crystal & space group & system & measured & functional & remark & theoretical band-gap energy [eV] \\
\hline
NaGeBiTe$_{3}$ & P3m1 & uniaxial strain ∥ [0001]: +2%, transverse dimensions constant & - & DD-r2SCANH & - & 1.41 \\
Al$_{2}$InN$_{2}$Sb & P3m1 & - & - & AM05 & - & 0.00 \\
Ir$_{3}$MnLa$_{2}$P$_{4}$ & P$\bar{4}$m2 & - & - & r2SCAN+SOC & - & 0.00 \\
HfTiZrS₃Se₃ & R3 & - & - & SCAN0 & - & 1.89 \\
Zn$_{5}$MgS$_{4}$Te$_{2}$ & R3 & - & - & DFT-r2SCAN & - & 2.00 \\
cubic perovskite BiBaO$_{3}$ & - & - & - & DFT-HSE06 & - & 0.00 \\
Al$_{3}$GaMn & Imma & magnetic ordering: ferromagnetic & - & DFT-PBEsol & - & 0.00 \\
Ca$_{2}$SiSe$_{4}$ & P2$_{1}$/m & cell parameters taken from Ca$_{2}$SiS$_{4}$ & - & DFT-HSE06 & - & 2.33 \\
Al$_{5}$In$_{2}$As$_{4}$Sb$_{3}$ & R3m & - & - & vdW-DF2 & - & 0.00 \\
L12 InNi$_{3}$ & - & spin polarisation off & InNi3 (P63/mmc): band gap 0 eV (a metal, no gap) & TPSS & - & 0.00 \\
Pt$_{3}$Mo$_{2}$ & P3m1 & at 12 gigapascals & - & LAK & - & 0.00 \\
Ni$_{4}$Y$_{2}$MgSi$_{3}$ & P$\bar{4}$m2 & +1% isotropic strain within the (110) plane & - & HSE12 & - & 0.00 \\
Na₂YScTe₄ & P2/m, no. 10 & - & - & N12-SX & - & 1.48 \\
Cu$_{2}$MgSiS$_{4}$ & Pmn2$_{1}$ & - & band gap 3.2 eV (powder, UV/Vis/NIR diffuse reflectance) & DFT-HSE06 & - & 3.10 \\
Al$_{6}$Ga$_{2}$Mn & P$\bar{6}$2m & P$\bar{6}$2m ordered phase, 0% dissimilar pairs & - & DFT-HSE06 & - & 0.00 \\
GaPdRhNi & F$\bar{4}$3m & -2% isotropic strain within the (001) plane & - & PBEsol+SOC & - & 0.00 \\
GeH$_{2}$ClI & Pna2$_{1}$ & - & - & MGGAC & - & 4.67 \\
ZnAs$_{2}$ & Pna2$_{1}$ & - & ZnAs2 (P21/c): band gap 1.05 eV (a direct gap, at an unstated temperature, from exciton absorption spectra) & LAK & - & 1.48 \\
Ge5SSe5Te4 & P3m1 & - & - & TM & - & 0.00 \\
MoFeSr$_{2}$O$_{6}$ & P4/mmm & P4/mmm ordered phase, 67% dissimilar pairs & MoFeSr2O6 (double perovskite, P4/mmm): band gap 0 eV (metallic, no gap) & DFT-HSE06 & doubtful & 0.00 \\
ordered AlP$_{0.4}$Sb$_{0.6}$ & Imm2 & - & - & DFT-HSE06 & - & 1.03 \\
Ne & Fm$\bar{3}$m & - & Ne (Fm-3m): band gap 21.58 eV (at an unstated temperature, by optical transmission, on a film) & HSE06+D3 & - & 14.71 \\
Ga$_{4}$RhRu$_{5}$Mn$_{2}$ & Cm & - & - & DFT-HSE06 & not the ground state & 0.00 \\
PtCa$_{2}$O$_{4}$ & Cmmm & at 6 gigapascals & - & DFT-HSE06 & - & 3.16 \\
ZnSiO$_{3}$ ilmenite & - & uniaxial strain ∥ [0001]: +3.6%, transverse dimensions constant & - & SOGGA & - & 3.45 \\
Al$_{2}$PdFe & P4/mmm & - & - & DFT-HSE06 & - & 0.00 \\
Rh$_{6}$Ru$_{2}$Cr & C2/m & - & - & MS-PBEl & - & 0.00 \\
AlCr$_{4}$N$_{3}$ & P6$_{3}$/mmc & cell parameters taken from Ti$_{4}$AlN$_{3}$ & - & DFT-HSE06 & - & 0.00 \\
WTa2S2Te4 & P3m1 & - & - & r2SCAN+D3(BJ) & - & 0.00 \\
In6Ga2N & Fm-3m & - & - & DFT (LDA) & - & 0.00 \\
AuVF6 & R-3 & - & - & MVS & - & 1.02 \\
CrPS3 & C2/m & - & - & DFT-HSE06 & - & 0.00 \\